DFT (r2SCAN) predicts that Hf3Bi (space group I4/mmm) has a cell volume per atom of 23 Å^3/atom.
DFT (r2SCAN) predicts that RbVMoO6 (space group Pnma) has a cell volume per atom of 15 Å^3/atom.
vdW-DF-cx predicts that As2Te2S (space group R-3m) has a cell volume per atom of 25 Å^3/atom.
DFT (r2SCAN) gives La2YS4 (space group I-42d) a cell volume per atom of 23 Å^3/atom.
r²SCAN+U gives LiGa2CrF6 (space group Fm-3m) a cell volume per atom of 13 Å^3/atom.
DFT (r2SCAN) gives Zn2SiO4 (space group I-4) a cell volume per atom of 12 Å^3/atom. Experimentally, Zn2SiO4 (R-3) has a volume of 12.42 Å³/atom (diffraction).
DFT (r2SCAN) gives AgHg3 (space group Pm-3m) a cell volume per atom of 22 Å^3/atom.
DFT (r2SCAN) gives YNi2Si2 (space group I4/mmm) a cell volume per atom of 15 Å^3/atom. Experimentally, it has a volume of 14.97 Å³/atom (diffraction).
r²SCAN+D4 predicts that Cd7Se6Br2 (space group P-4m2) has a cell volume per atom of 30 Å^3/atom.
r²SCAN+rVV10 predicts that Pt2Al (space group Pnma) has a cell volume per atom of 14 Å^3/atom.
DFT (r2SCAN) gives Zr3CdC (space group Pm-3m) a cell volume per atom of 19 Å^3/atom.
DFT (r2SCAN) predicts that BaBi3 (space group Pm-3m) has a cell volume per atom of 34 Å^3/atom.